C38-type AlGeMn, (001)-plane biaxial strain: -2.25%, cell clamped out of plane by HISS -> density of states within about 0.2 eV of the Fermi level 0.297 states/eV per atom, spin polarisation near the Fermi level -36.44 %, largest spin moment on one atom 3.434 μB; vs measured: unstrained AlGeMn (P4/nmm): ordered moment = 1.4 μB (powder, for Mn, neutron diffraction)